Simulation summary

- wurtzite InAs [P63mc], (10-10) surface, 7.4 Å film: HSE06+D3(BJ) EA 3.82 eV [lab value: InAs (F-43m): electron affinity = 4.9 eV (300 K)]
- Zr₃Ga₂ [#127]: MACE-MPA-0 (machine-learned potential) atomic volume 20.2 Å³ per atom [lab value: volume = 19.94 Å³/atom (diffraction)]
- InGaSb2 [P3m1]: PET-MAD-S 1.6 (machine-learned potential) atomic volume 32.0 Å³ per atom
- CuGaI₄ [#12], 2D sheet, number of layers: 2: PBE+D3(BJ) work function Φ 4.98 eV
- ordered Mg₀.₂₅Zn₀.₁₂₅Cd₀.₆₂₅O [#6]: MACE-MPA-0+D3(BJ) (machine-learned potential) polycrystalline shear wave velocity 2.018 km s⁻¹, Debye temperature Θ_D from the average sound velocity 277.5 K
- ordered Sc₀.₂₅Ga₀.₅Al₀.₂₅N [#111], Si(Ga), sublattice concentration 1/8: GGA-PBE (remark: doubtful: it includes the strain energy of another functional's geometry) substitution energy -0.13 eV
- β-trisilicon tetranitride(0001) surface [#176], 7.2 Å thick layer: r²SCAN EA 3.61 eV [lab value: Si3N4 (amorphous): electron affinity = 2.1 eV]
- Bi2Sb2S3Te3 [C2/m]: MACE-MPA-0+D3(BJ) (machine-learned potential) B_0 30 GPa
- HgZnF4 [Cmmm], (100) surface, 3.5 Å film: PBEsol+D3(BJ) EA 5.71 eV
- Al₂InP₂As [#8]: PBE+D3 hole effective mass (harmonic mean over directions) 0.254 mₑ, alloy formation enthalpy from the Cm parent compounds In₃P₂As and Al₃P₂As 14.34 meV per atom
- AlBAs₂ [#160], C(As) (next to 1 B), sublattice concentration 1/14: LDA (remark: doubtful) substitution energy -0.08 eV
- ordered GaTe₀.₅Se₀.₅ [#160], 2D sheet, number of layers: 3: r²SCAN+D3(BJ) (remark: doubtful) EA 3.72 eV
- K₂HCl(112̄0) surface [#166], 6.4 Å thick layer: r²SCAN (remark: doubtful: it includes the strain energy of another functional's geometry) surface formation energy 0.31 J/m²
- ordered In₀.₆Al₀.₄As₀.₈Sb₀.₂ [#1], Pb(In) (site 1 of 3), sublattice concentration 1/9: r²SCAN substitution energy 1.41 eV
- Ba3Ac [P63/mmc]: r²SCAN unit-cell edge length a 8.734 angstrom, c-axis length 7.025 angstrom
- MoCoSi(1 0 0) surface [#62], 9.1 Å thick layer: GGA-PBE average nearest-neighbor distance ⟨d_NN⟩ 2.347 angstrom, vertical distance between the film's topmost and bottommost nuclei 8.724 angstrom, closest atom–atom distance 2.222 angstrom
- InGaAlP3 [P3m1], Sn substituting for In, 1 in 4: GGA-PBEsol calculated largest E_g near the Fermi energy 1.047 eV, calculated energy separation between the highest filled and lowest empty states 0.000 eV
- Ta₂VC₃ [#71]: GGA-PBEsol atomic volume 10.4 Å³ per atom
- CoNi₂RuSi₈ [#123]: GGA-PBE average DOS within approximately ±0.4 eV of the Fermi level 0.286 states/eV per atom, alloy formation enthalpy from the Pm3̄m parent compounds Ni₃RuSi₈ and Co₃RuSi₈ -8.768 meV per atom
- bismuth arsenide (BiAs) [#160], Bi(As)⁰, periodic cell with 32 atoms: r²SCAN average displacement of first-nearest-neighbor atoms away from the defect site 0.171 angstrom, max. displacement of host atoms 0.172 angstrom
- cubic boron monophosphide, O(P), sublattice concentration 1/27: r²SCAN (remark: doubtful) substitution energy 1.10 eV
- ordered Hg₀.₂₅Cd₀.₅Zn₀.₂₅O(112̄0) surface [#156], 3.5 Å thick layer: GGA-PBEsol surface formation energy 0.39 J/m²
- palladium monosilicide (PdSi), film, in (001) orientation,, ≈12 Å thick, Si → Ge substitution at the outermost Si sites: r²SCAN average DOS within approximately ±0.2 eV of the Fermi level 0.364 states/eV per atom
- Ta₂W₂C₃N [#42]: PET-MAD-S 1.6 (machine-learned potential) E_form -0.53 eV atom⁻¹